formula; space group; case; lab value; functional; remark; result
HfZrO4; P21; -; -; HSE06@PBE; -; "theoretical widest gap near the Fermi level 5.680 eV; theoretical gap between filled and empty levels 5.680 eV"
ordered Ga0.25Al0.75As; R3m; -; Ga0.25Al0.75As (alloy, F-43m): band gap = 2.0 eV (300 K, indirect, Schottky barrier photoresponse); DFT-PBEsol; -; "theoretical widest gap near the Fermi level 1.261 eV; theoretical gap between filled and empty levels 1.261 eV"
Mg3CdHg5Zn3S12; P31m; -; -; HSE06@PBE; -; "theoretical widest gap near the Fermi level 1.783 eV; theoretical gap between filled and empty levels 1.783 eV"
ordered Mg0.6Zn0.4O; R-3m; V_{Zn}⁰, 40-atom cell; -; DFT (r2SCAN); -; "theoretical widest gap near the Fermi level 3.697 eV; theoretical gap between filled and empty levels 0.000 eV"
α-cristobalite silicon(IV) oxide; P43212; -; SiO2 (α-quartz, P3121): band gap = 8.9 eV; PBEsol+D3; -; "theoretical widest gap near the Fermi level 5.587 eV; theoretical gap between filled and empty levels 5.587 eV"
In2GaAlP4; Pmm2; -; Al0.25Ga0.25In0.5P (alloy, F-43m): band gap = 2.25 eV (disordered alloy, at direct-indirect crossover composition); HSE06@PBE; -; "theoretical widest gap near the Fermi level 1.878 eV; theoretical gap between filled and empty levels 1.878 eV"
MgZn3O4; Pm; N substituting for O (site 4 of 8), 6.25% N; Mg0.25Zn0.75O (alloy, wurtzite, P63mc): band gap = 3.8 eV (film, 300 K, optical absorption); WC; doubtful: the moment doesn't fit the electron count, so bands are partly filled on this k-mesh; "theoretical widest gap near the Fermi level 0.955 eV; theoretical gap between filled and empty levels 0.000 eV"
AgCuAl2O4; P-6m2; -; -; DFT (r2SCAN); -; "theoretical widest gap near the Fermi level 1.228 eV; theoretical gap between filled and empty levels 1.228 eV"
HfZrTi2O8; I-4; Cu_{i}⁰, 24-atom cell; -; hybrid DFT (HSE06); -; "theoretical widest gap near the Fermi level 1.853 eV; theoretical gap between filled and empty levels 0.326 eV"
Ge3Si; P-6m2; -; -; DFT (r2SCAN); -; "theoretical widest gap near the Fermi level 0.504 eV; theoretical gap between filled and empty levels 0.504 eV"
ordered GaP0.5As0.5; P2; V_{Ga}⁰ (site 4 of 4), 32-atom cell; undoped GaP0.5As0.5 (alloy, F-43m): band gap = 2.0 eV (300 K); DFT-PBEsol; -; "theoretical widest gap near the Fermi level 0.839 eV; theoretical gap between filled and empty levels 0.000 eV"
AlIn2Ga2P5; I-4m2; Ge_{P} (next to 4 In), 1 in 25; -; DFT (r2SCAN); -; "theoretical widest gap near the Fermi level 1.231 eV; theoretical gap between filled and empty levels 0.000 eV"
MgMn3Te4; P-4m2; -; -; B3LYP; -; "theoretical widest gap near the Fermi level 3.075 eV; theoretical gap between filled and empty levels 3.075 eV; largest spin moment on one atom 4.285 μB"
Mg2CdZnO4; P4mm; Mg_{Cd}⁰, 32-atom cell; -; mBJ; -; "theoretical widest gap near the Fermi level 2.213 eV; theoretical gap between filled and empty levels 2.213 eV"
KTaO3; Pm-3m; Nb substituting for Ta, 1 in 8; undoped KTaO3 (perovskite, Pm-3m): band gap = 3.6 eV; HSE06@PBE; -; "theoretical widest gap near the Fermi level 3.844 eV; theoretical gap between filled and empty levels 3.844 eV"
ordered Ge0.625Si0.375; Pmm2; Si_{i}⁰, 32-atom cell; -; DFT-PBEsol; -; "theoretical widest gap near the Fermi level 0.389 eV; theoretical gap between filled and empty levels 0.000 eV"